RuAg (space group P4/mmm) | r2SCAN | average DOS within approximately ±0.2 eV of the Fermi level 1.296 states/eV per atom | mean carrier speed at the Fermi energy 3.861 10⁵ m/s
tetragonal In2AsN (space group P-4m2, no. 115), -3% biaxial strain in the (001) plane, other dimensions held | PBE+D3(BJ) (remark: doubtful) | average DOS within approximately ±0.2 eV of the Fermi level 0.154 states/eV per atom
tetragonal Ge5C (space group I-4m2, no. 119) | PBEsol | average DOS within approximately ±0.2 eV of the Fermi level 0.112 states/eV per atom
tetragonal MoWSi4 (space group P4/mmm, no. 123), +1% uniaxial strain along [110] | PBE | average DOS within approximately ±0.2 eV of the Fermi level 0.084 states/eV per atom
cubic SnPtCdLi (space group F-43m, no. 216), on the lattice of LiMgPtSn | PBEsol | average DOS within approximately ±0.2 eV of the Fermi level 0.258 states/eV per atom | mean carrier speed at the Fermi energy 9.963 10⁵ m/s
W3Mo2 (space group C2/m) | PBE | average DOS within approximately ±0.2 eV of the Fermi level 0.496 states/eV per atom
cubic AlGaAu (space group F-43m, no. 216), +4.5% biaxial strain in the (001) plane | PBEsol | average DOS within approximately ±0.2 eV of the Fermi level 0.322 states/eV per atom | mean carrier speed at the Fermi energy 10.18 10⁵ m/s | E(ε) − E(0) 22.00 meV atom⁻¹ | avg. in-plane stress (+ = tension) 4.184 GPa
Sr3Zr3In2N2 (space group P-4m2), +2.4% biaxial strain in the (001) plane, other dimensions held | PBEsol | average DOS within approximately ±0.2 eV of the Fermi level 0.654 states/eV per atom | E(ε) − E(0) 13.44 meV atom⁻¹ | avg. in-plane stress (+ = tension) 3.848 GPa
Ni6BSn2 (space group P-62m) | PBE+SOC | average DOS within approximately ±0.2 eV of the Fermi level 0.479 states/eV per atom
tetragonal Hf2CN (space group P4/mmm, no. 123), +3% biaxial strain in the (100) plane | PBE | average DOS within approximately ±0.2 eV of the Fermi level 0.238 states/eV per atom | mean carrier speed at the Fermi energy 8.578 10⁵ m/s | avg. in-plane stress (+ = tension) 15.22 GPa
trigonal Pt2NbSe6 (space group P-3m1, no. 164), +3.6% shear strain between [1-100] and [0001] | rev-vdW-DF2 | average DOS within approximately ±0.2 eV of the Fermi level 0.374 states/eV per atom | E(ε) − E(0) 1.807 meV atom⁻¹ | τ_shear 0.710 GPa
orthorhombic BeGeCTe (space group I2_12_12_1, no. 24) | r2SCAN (remark: doubtful) | average DOS within approximately ±0.2 eV of the Fermi level 0.085 states/eV per atom
CaZn5 (space group P6/mmm) | PBEsol | average DOS within approximately ±0.2 eV of the Fermi level 0.335 states/eV per atom | melting temperature Tm 974.6 K; vs expt.: melting point = 968 K
cubic AlCuPt (space group F-43m, no. 216) | PBE | average DOS within approximately ±0.2 eV of the Fermi level 0.421 states/eV per atom | mean carrier speed at the Fermi energy 8.774 10⁵ m/s
orthorhombic FeB4 (space group Pnnm, no. 58), at 5 GPa | PBEsol | average DOS within approximately ±0.2 eV of the Fermi level 0.325 states/eV per atom
orthorhombic Mo3Nb (space group Cmmm, no. 65) | LDA | average DOS within approximately ±0.2 eV of the Fermi level 0.517 states/eV per atom | mean carrier speed at the Fermi energy 7.082 10⁵ m/s
tetragonal MoTiCa2O6 (space group I4/m, no. 87), on the lattice of Sr2TiMoO6 | PBE | average DOS within approximately ±0.2 eV of the Fermi level 0.408 states/eV per atom | spin polarisation in the vicinity of the Fermi level 24.95 %
ReIrCu2N6 (space group R-3) | PBEsol | average DOS within approximately ±0.2 eV of the Fermi level 0.600 states/eV per atom
TaTiO4 (space group Cmmm), +1.5% biaxial strain in the (100) plane, other dimensions held | PBE | average DOS within approximately ±0.2 eV of the Fermi level 0.538 states/eV per atom | spin polarisation in the vicinity of the Fermi level 64.10 % | largest local magnetic moment (spin contribution) 0.560 Bohr magnetons | E(ε) − E(0) 7.296 meV atom⁻¹ | avg. in-plane stress (+ = tension) 6.848 GPa
cubic WCaO3 (space group Pm-3m, no. 221) | AM05 | average DOS within approximately ±0.2 eV of the Fermi level 0.324 states/eV per atom
Ta (space group Im-3m), at 5 GPa | PBEsol | average DOS within approximately ±0.2 eV of the Fermi level 1.317 states/eV per atom | mean carrier speed at the Fermi energy 6.091 10⁵ m/s | directionally averaged bare plasma frequency 9.044 eV | product of resistivity and electron mean free path, averaged over directions 4.139 10⁻¹⁶ Ω m²; vs expt.: Ta (Im-3m) at ambient pressure: plasma energy = 7.2 eV (295 K, Drude fit)
L12 NiFe3 | PBEsol | average DOS within approximately ±0.2 eV of the Fermi level 1.344 states/eV per atom | spin polarisation in the vicinity of the Fermi level -17.91 % | largest local magnetic moment (spin contribution) 2.296 Bohr magnetons
WC-type MoN (space group P-6m2, no. 187), -1% biaxial strain in the (10-10) plane | PBE | average DOS within approximately ±0.2 eV of the Fermi level 0.546 states/eV per atom | mean carrier speed at the Fermi energy 6.227 10⁵ m/s | E(ε) − E(0) 5.000 meV atom⁻¹ | avg. in-plane stress (+ = tension) -7.754 GPa
tetragonal Fe2Li2PAs (space group P4mm, no. 99), -2.25% uniaxial strain along [001] | PBE | average DOS within approximately ±0.2 eV of the Fermi level 0.558 states/eV per atom